{"formula": "orthorhombic SnSiO₄", "sg": "Pnc2", "xc": "DFT (PBEsol)", "isotropic shear modulus μ (Hill approximation) [GPa]": 86.67, "isotropic Young's modulus in the Voigt–Reuss–Hill (VRH) scheme [GPa]": 229.2, "Voigt-Reuss-Hill Poisson ratio ν_VRH": 0.322, "longitudinal wave speed cL in a polycrystal [km/s]": 7.441, "transverse sound velocity vt of the polycrystalline aggregate [km/s]": 3.812}
{"formula": "triclinic CuSeO₃", "sg": "P1̄", "xc": "LDA+U", "remark": "not the ground state", "max. atomic spin moment ms [μB]": 0.624, "measured": "CuSeO3 (monoclinic, P21/c): ordered moment 0.46 μB (for Cu, 1.5 K, neutron diffraction)"}
{"formula": "tetragonal intermetallic Ti₃Au", "sg": "P4/mmm", "xc": "SCAN", "electronic density of states near the Fermi level (within about 0.2 eV) [states/eV per atom]": 0.982, "Fermi velocity averaged over the Fermi surface [10⁵ m/s]": 2.057}
{"formula": "monoclinic intermetallic MnRuBi₄", "sg": "P2/m", "xc": "PBEsol+DMFT", "remark": "not the ground state", "computed VBM–CBM gap [eV]": 0.0}
{"formula": "orthorhombic CdZnAt₄", "sg": "P222₁", "xc": "HSE06 hybrid DFT", "computed VBM–CBM gap [eV]": 2.6}
{"formula": "Y3N2", "sg": "R-3m", "xc": "DFT-LDA", "volume [Å3/atom]": 18}
{"formula": "rhombohedral cobalt nickel germanide (Co₂NiGe₂)", "sg": "R3m", "case": "P = 12 GPa", "xc": "r2SCAN-L", "volume [Å3/atom]": 11}
{"formula": "Ba2Bi2O2S3", "sg": "C2/m", "case": "-2.25% biaxial strain in the (100) plane", "xc": "optB88-vdW", "energy relative to the unstrained structure [meV/atom]": 6.421, "average in-plane normal stress (+ tensile, − compressive) [GPa]": -1.844}
{"formula": "Mg4Te7O", "sg": "R3", "xc": "DFT-LDA", "remark": "doubtful: the cell and its end members may not have kept one structure", "MgO₂–MgTe₂ mixing energy (Pa3̄ endmembers as reference) [meV/atom]": 38.56}
{"formula": "hexagonal diamond Si", "case": "-3% equibiaxial strain in (101̄0)", "xc": "GFN1-xTB (tight binding)", "energy relative to the unstrained structure [meV/atom]": 22.52, "average in-plane normal stress (+ tensile, − compressive) [GPa]": -5.582}
{"formula": "monoclinic intermetallic NiAgCu₂", "sg": "P2/m", "xc": "DFT (PBEsol)", "Voigt-Reuss-Hill Poisson ratio ν_VRH": 0.347, "longitudinal wave speed cL in a polycrystal [km/s]": 4.958, "transverse sound velocity vt of the polycrystalline aggregate [km/s]": 2.399, "ΘD (elastic) [K]": 346.3}
{"formula": "monoclinic Zr₂HfBC", "sg": "C2/c", "xc": "PET-OMAD-S (machine-learned potential)", "volume [Å3/atom]": 16}
{"formula": "trigonal lutetium manganese antimonide (LuMn₂Sb₂)", "sg": "P3̄m1", "xc": "HSE06 hybrid DFT", "volume [Å3/atom]": 25}
{"formula": "hexagonal titanium hafnium boride (TiHf₂B₆)", "sg": "P6/mmm", "case": "in the unit cell of ScHf₂B₆", "xc": "r2SCAN meta-GGA", "electronic density of states near the Fermi level (within about 0.2 eV) [states/eV per atom]": 0.115}
{"formula": "trigonal yttrium palladium arsenide (YPd₂As₂)", "sg": "P3̄m1", "case": "in the unit cell of YCu₂As₂", "xc": "DFT (PBEsol)", "electronic density of states near the Fermi level (within about 0.2 eV) [states/eV per atom]": 0.501, "direction-averaged Drude plasma frequency [eV]": 4.822, "basal-plane Drude plasma energy ħω_p [eV]": 4.677, "free-carrier plasma energy in the c direction [eV]": 5.101, "product of resistivity and electron mean free path, averaged over directions [10⁻¹⁶ Ω m²]": 12.71, "ρλ perpendicular to the c-axis [10⁻¹⁶ Ω m²]": 13.67}
{"formula": "tetragonal HgAg₂SiS₄", "sg": "I4̄2m", "xc": "PET-OMat-S (machine-learned potential)", "bulk modulus [GPa]": 55}
{"formula": "monoclinic Ge₂Sn₂TeSSe₂", "sg": "Cm", "xc": "SevenNet-0 (machine-learned potential)", "remark": "doubtful: it relaxed to a cell whose proportions differ from the given one's by over 8%", "isotropic shear modulus μ (Hill approximation) [GPa]": 7.58, "isotropic Young's modulus in the Voigt–Reuss–Hill (VRH) scheme [GPa]": 19.78, "maximum phonon frequency at Γ (simulation cell) [cm⁻¹]": 215.6, "GeSnSSe–GeSnTeSe mixing energy (Cm endmembers as reference) [meV/atom]": -2.076, "Voigt-Reuss-Hill Poisson ratio ν_VRH": 0.305, "longitudinal wave speed cL in a polycrystal [km/s]": 2.272}
{"formula": "ZrNi4Ag", "sg": "F-43m", "case": "+1.2% biaxial strain in the (001) plane", "xc": "r2SCAN meta-GGA", "phonon-induced electrical resistivity parallel to the basal plane at 300 K [μΩ cm]": 13.11, "c-axis electron-phonon resistivity at 300 K [μΩ cm]": 12.54, "total EPC strength λ": 0.141, "electron mean free path at 300 K [nm]": 10.03}
{"formula": "cubic tungsten selenide (WSe₃)", "sg": "Im3̄", "xc": "DFT (PBEsol)", "heat of formation [eV per atom]": -0.2}
{"formula": "monoclinic Pt₂TiS₃Se₃", "sg": "Cm", "xc": "rVV10", "isotropic shear modulus μ (Hill approximation) [GPa]": 23.56, "isotropic Young's modulus in the Voigt–Reuss–Hill (VRH) scheme [GPa]": 59.91, "Voigt-Reuss-Hill Poisson ratio ν_VRH": 0.271, "directionally averaged hole effective mass (harmonic mean) [m_e]": 0.731}
{"formula": "triclinic GaIn₃Se₄I₄", "sg": "P1", "xc": "HSE06+D3(BJ)", "bulk modulus [GPa]": 19}
{"formula": "cubic cesium telluride (Cs₂Te)", "sg": "Fm3̄m", "xc": "HSE06 hybrid DFT", "computed minimum direct energy gap [eV]": 2.981, "measured": "Cs2Te (Pnma): band gap 3.2 eV (p-type)"}
{"formula": "tetragonal Ga₂STe₂", "sg": "I4₁md", "xc": "MACE-MPA-0 (machine-learned potential)", "volume [Å3/atom]": 35}
{"formula": "orthorhombic SnPt₂Ba₂SbGe₄", "sg": "Amm2", "xc": "HSE03+SOC", "volume [Å3/atom]": 23}
{"formula": "orthorhombic yttrium bismuth oxide (Y₃BiO₇)", "sg": "Cmcm", "xc": "AK13", "computed VBM–CBM gap [eV]": 2.0}
{"formula": "Cs2KRbSeS", "sg": "I212121", "xc": "HSE06 hybrid DFT", "mean Se–neighbor distance (8 nearest neighbors) [angstrom]": 3.526}
{"formula": "TiMoZn4", "sg": "F-43m", "xc": "rMS-RPBEl", "volume [Å3/atom]": 14}
{"formula": "monoclinic PdSeO₃", "sg": "P2₁/m", "case": "biaxially strained by -2.4% in the (001) plane, cell otherwise fixed", "xc": "r2SCAN+rVV10", "remark": "without LO-TO splitting", "highest Γ-point phonon frequency [cm⁻¹]": 774}
{"formula": "WTlOBr4", "sg": "C2/m", "xc": "DFT-LDA", "volume [Å3/atom]": 23}
{"formula": "Ni3Sn4", "sg": "C2/m", "case": "at 15 GPa", "xc": "r2SCAN meta-GGA", "electronic density of states near the Fermi level (within about 0.2 eV) [states/eV per atom]": 0.337}
{"formula": "monoclinic potassium oxide (KO₃)", "sg": "P2₁", "xc": "MACE-MPA-0 (machine-learned potential)", "remark": "doubtful: it relaxed to a cell whose proportions differ from the given one's by over 8%", "isotropic shear modulus μ (Hill approximation) [GPa]": 5.66, "isotropic Young's modulus in the Voigt–Reuss–Hill (VRH) scheme [GPa]": 15.20, "Voigt-Reuss-Hill Poisson ratio ν_VRH": 0.342, "longitudinal wave speed cL in a polycrystal [km/s]": 3.467, "transverse sound velocity vt of the polycrystalline aggregate [km/s]": 1.698, "ΘD (elastic) [K]": 215.0}
{"formula": "Cs3TeO4F", "sg": "P-43m", "case": "+3% biaxial strain in the (111) plane, other dimensions held", "xc": "DFT (PBEsol)", "remark": "without LO-TO splitting", "highest Γ-point phonon frequency [cm⁻¹]": 755}